Computed values

With PET-OMAD-S (machine-learned potential), we obtain for $\mathrm{In_{Cd}}$ in zinc-blende cadmium(II) telluride (sublattice concentration 1/16) a substitution energy E$_{sub}$ of 0.37 eV.
Calculations on wurtzite zinc monosulfide (space group P6$_3$mc) with PBEsol (remark: doubtful: it includes the strain energy of another functional's geometry) yield an enthalpy of formation of -0.82 eV per atom. In experiments on ZnS (F-43m), the formation enthalpy is -206.1 kJ/mol.
Calculations on $\mathrm{Y_{Ba}}$ in ThCr2Si2-type BaPd$_2$As$_2$ (space group I4/mmm) (sublattice concentration 1/5) with PBEsol yield a substitution energy E$_{sub}$ of -0.19 eV.
Calculations on a nanosheet of ordered W$_{0.5}$Mo$_{0.5}$Se$_2$ (space group C2/m) (thickness 1 layer) with optB88-vdW yield an IP of 5.36 eV.
With LDA, we obtain for the (11-20) surface of InGaNAs (space group R3m) (5.4 Å film) a surface energy per unit area of 0.35 J m⁻².
Calculations on $\mathrm{N_{O}}$ (site 2 of 3) in chromic anhydride (CrO$_3$) (space group Ama2) (sublattice concentration 1/24) with PBE+D3(BJ) yield a computed largest gap near E$_F$ of 1.013 eV and a computed ε(lowest unoccupied) − ε(highest occupied) of 1.013 eV. In experiments on undoped CrO3 (Ama2), the optical gap is 2.0 eV.
With LDA, we obtain for ZrCo$_6$Si$_5$Ge (space group P6mm) an atomic volume of 11.6 Å³/atom.
With PBE, we obtain for the (1 1 0) surface of HfSnS$_4$ (space group Imma) (t$_{film}$ = 10.4 Å) an IP of 6.22 eV.